DFT results

## B2NP (space group I-42d), biaxially strained by +0.5% in the (110) plane
rVV10 results
electron effective mass m*: 0.36 m0

## AlBNP (space group P3m1), -1% uniaxial strain along [11-20]
rSCAN results
electron effective mass m*: 0.42 m0

## zinc-blende CdSe (space group F-43m), under uniaxial strain of -2.4% in the [001] direction
rSCAN results
electron effective mass m*: 0.09 m0
measured: CdSe (F-43m): electron mass 0.119 m_e (film, doped, 10.5 nm, 4.2 K, cyclotron resonance)

## zinc-blende BP (space group F-43m), -3% biaxial strain in the (111) plane
PBEsol+D3(BJ) results
electron effective mass m*: 0.34 m0
measured: unstrained BP (zincblende, F-43m): electron mass 0.67 m_e (300 K)

## alpha-GeTe (space group R3m), +2% (0001) biaxial strain, out-of-plane dimension fixed
GLLB-SC results
electron effective mass m*: 0.29 m0

## YScInN3 (space group I4mm)
DFT (r2SCAN) results
electron effective mass m*: 0.34 m0

## rock-salt CaS (space group Fm-3m)
DFT (PBEsol) results
electron effective mass m*: 0.40 m0

## ScYGaN3 (space group P3m1), on the lattice of ScInGaN3
DFT (PBEsol) results
electron effective mass m*: 0.33 m0

## MgO
DFT-LDA results
electron effective mass m*: 0.35 m0

## CaO, under an applied pressure of 8 GPa
DFT (r2SCAN) results
electron effective mass m*: 0.54 m0
measured: CaO (phase not stated) at ambient pressure: electron mass 0.68 m_e (700 to 800 K, polaron, Hall mobility)

## Mg3ZnO4 (space group Pm-3m), -3% (001) biaxial strain, out-of-plane dimension fixed
LDA (VWN) results
electron effective mass m*: 0.30 m0

## GaAlO3 (space group R3m)
PBE+D3(BJ) results
electron effective mass m*: 0.31 m0

## Na3LiBr4 (space group Pm-3m)
DFT (PBE) results
electron effective mass m*: 0.33 m0

## HfSiC2 (space group P3m1), -2.4% uniaxial deformation along [1-100], cell otherwise fixed
DFT (r2SCAN) results
electron effective mass m*: 0.33 m0

## antifluorite Li2Se (space group Fm-3m), at 2 GPa
WC results
electron effective mass m*: 0.36 m0

## B4PAsSb2 (space group I-42m)
MS2 results
remark: doubtful
electron effective mass m*: 0.33 m0